HSE06 gives FrCsPb₂F₆ in No. 225 (-2.4% biaxial strain in the (111) plane) a lattice constant a of 9.699 Å, a density ρ of 6.451 g/cc, a mean NN distance of 2.613 Å, a shortest Pb nearest-neighbour distance of 2.424 Å, a largest Pb–ligand distance in the first coordination shell of 2.425 Å and a lattice strain perpendicular to the (111) planes of 2.982 %.

PBEsol gives BaAu₂P₄ in No. 139 an average volume per atom of 21.2 Å³/atom. As measured, BaAu2P4 (Fddd) has a volume of 22.54 Å³/atom (293 K, diffraction).

PET-OMat-S (machine-learned potential) predicts that ordered Sc₀.₇₅In₀.₂₅N in No. 139 (at 1.5 GPa) has an average volume per atom of 11.8 Å³/atom.

LDA predicts that RbCaSbBr₆ in No. 149 (remark: doubtful: it relaxed to a cell whose proportions differ from the given one's by over 8%) has a heat of formation of -1.76 eV per atom.

r2SCAN gives ordered Si₀.₅Ge₀.₅O₂ in No. 9 (+1.6% biaxial strain in the (001) plane) (remark: doubtful: two programs disagree under PBEsol) a mean NN distance of 1.639 Å and a largest Si–ligand distance in the first coordination shell of 1.623 Å.

PBEsol gives Sb₃Te₂ in No. 166 a lowest ω_opt(Γ) (< 0 if imaginary) of 50.09 cm⁻¹.

r2SCAN predicts that Ba₂Rh₂Si₃Ge₃ in No. 5 (-0.75% uniaxial strain along [001]) has a lowest ω_opt(Γ) (< 0 if imaginary) of 80.00 cm⁻¹.

MACE-MPA-0 (machine-learned potential) predicts that ordered PbGe₀.₇₅Sn₀.₂₅ in No. 156 has an elastic stiffness c44 of 5.03 GPa, a ν_H of 0.412, a polycrystalline longitudinal sound velocity of 2.398 km/s, a transverse sound velocity v_t of the polycrystalline aggregate of 0.929 km/s and an elastic-constant Debye temperature T_D of 97.11 K.